Computed values

Compound; Space group; Case; Functional; Remark; Result; experimental value
Ga2TeSe; R3m; sheet, 1 layer; PBE0@PBE; doubtful; valence band maximum below the vacuum level 5.82 eV; -
orthorhombic Ta2CuAl; Pmmm; -; PET-OMAD-S (machine-learned potential); -; E_form -0.07 eV per atom; -
MgMnGe; -; (001) film, about 13 Å thick; PBEsol; -; "a-axis length 3.828 Å; ⟨dNN⟩ 2.556 Å; thickness excluding van der Waals radii 10.56 Å"; -
orthorhombic BiSeI; Pnma; S at the I position, 1/8 substitution; rev-vdW-DF2; -; "net magnetic moment of the simulation cell (spin only) 0.997 μB; largest local spin magnetic moment μ_spin 0.320 μB"; -
WSSe; R3m; sheet, 2 layers; PBE+D3(BJ); -; energy of cleavage 0.63 J/m²; -
monoclinic In5AlAs6; Cm; -; HSEsol; -; "calculated largest spacing between adjacent energy levels near the Fermi level 0.589 eV; calculated E_LUMO − E_HOMO 0.589 eV"; -
cubic ordered KMg0.5Zn0.5F3; Fm-3m; neutral K vacancy defect, supercell of 30 atoms; PBE; -; "average displacement of first-nearest-neighbor atoms away from the defect site 0.062 Å; largest atomic shift in the host crystal 0.097 Å"; -
rhombohedral CSi3; R3m; As at the C position, 1/7 substitution; PBE; doubtful; density of states within about 0.4 eV of the Fermi energy 0.201 states/eV per atom; -
trigonal MgZn2O3; P3m1; neutral antisite Zn on the Mg sublattice (site 1 of 2), supercell of 36 atoms; PBE+D3(BJ); -; "calculated largest spacing between adjacent energy levels near the Fermi level 1.201 eV; calculated E_LUMO − E_HOMO 1.201 eV"; MgZn2O3 (alloy, P63mc): band gap 3.99 eV (film, optical transmission)
monoclinic ordered W0.5Mo0.5SSe; Cm; isolated sheet, layer number N = 1; optB88-vdW; -; me* 0.44 m₀; -
(11-20)-oriented trigonal WAlN2 surface; P3m1; thickness t = 4.5 Å; PBEsol; -; "⟨dNN⟩ 1.867 Å; film thickness (nucleus to nucleus) 3.223 Å; closest atom–atom distance 1.826 Å"; -
(11-20)-oriented rhombohedral ordered PbS0.8Se0.2 surface; R-3m; thickness t = 4.3 Å; PBE; -; electron affinity 3.07 eV; -
(11-20)-oriented rhombohedral MgAl2N2 surface; R-3m; thickness t = 6.1 Å; HSE06; -; electron affinity 2.78 eV; -
Pb6SeS5; C2/m; -; HSE06; -; calculated minimum direct energy gap 0.998 eV; -
AlBN2; -; isolated sheet; PBE+D3; -; electron affinity 1.37 eV; -
(0001)-oriented hexagonal close-packed Ru surface; -; thickness t = 10.7 Å; PBE; -; surface energy γ 2.65 J/m²; -
orthorhombic ordered Sb2Se1.5Te1.5; Pmn2_1; isolated sheet, layer number N = 1; PBE+D3(BJ); -; E_form -0.08 eV per atom; -
C15 ZrV2; Fd-3m; Nb substituting for Zr, 1 in 8; SevenNet-0 (machine-learned potential); -; energy of substitution -0.25 eV; -
(110)-oriented B1 SrO surface; -; thickness t = 9.1 Å; LDA; doubtful: it includes the strain energy of another functional's geometry; surface energy γ 1.42 J/m²; -
monoclinic In5AlP6; Pm; Cd at the In position (site 2 of 5), 1/10 substitution; PBE; -; "a-axis length 7.176 Å; lattice constant b 4.143 Å; c lattice constant 10.23 Å; avg. dopant–NN distance (4 neighbors) 2.560 Å; relative variation of the volume per atom -0.231 %"; -
WMoP2As2; Cm; Te substituting for As (5-fold site), 12.5% Te; r2SCAN; -; "a-axis length 11.54 Å; lattice constant b 3.238 Å; c lattice constant 5.224 Å; avg. dopant–NN distance (5 neighbors) 2.645 Å; relative variation of the volume per atom 2.056 %"; -
BNbO4; I41/amd; (110) surface, 8.8 Å film; PBE; -; calculated bandgap 2.66 eV; -
Pb2ZrTiO6; P4mm; F substituting for O (next to 1 Zr), 1 in 24; PBE; -; energy of substitution -0.30 eV; -
eta-AuSn4; Ccce; (001) surface, 13.1 Å film; PBEsol; -; work function 4.30 eV; -
(111)-oriented L12 FePd3 surface; -; thickness t = 8.8 Å; PBEsol; -; net spin moment 1.05 μB/atom; -
Ni2GaAs; Pmn21; (100) surface, 10.4 Å film; r2SCAN; -; density of states at the Fermi energy 0.434 states/eV per atom; -
tetragonal Pt5HgP; P4/mmm; Fe at the Pt position (12-fold site), 1/20 substitution; PBEsol; -; "density of states within about 0.4 eV of the Fermi energy 0.487 states/eV per atom; spin polarization around the Fermi energy -22.84 %; net magnetic moment of the simulation cell (spin only) 3.503 μB; largest local spin magnetic moment μ_spin 3.083 μB"; -
TiPtSe2Te2; Cm; sheet, 1 layer; LDA; doubtful: it includes the strain energy of another functional's geometry; E_form -0.59 eV per atom; -
(10-10)-oriented rhombohedral ordered Zr0.5Ti0.5N surface; R-3m; thickness t = 5.4 Å; LDA; -; density of states within about 0.2 eV of the Fermi energy 0.563 states/eV per atom; -
(001)-oriented rock-salt CaSe surface; -; thickness t = 8.8 Å; HSE06@PBE; -; calculated minimum direct energy gap 3.440 eV; bulk CaSe (Fm-3m): smallest direct gap 4.9 eV
Sn3Se4S2; P-1; -; PBE+D3(BJ); -; me* 0.30 m₀; -
beta-Ge3N4; P63/m; (0001) surface, 4.7 Å film; HSE06; -; electron affinity 5.51 eV; -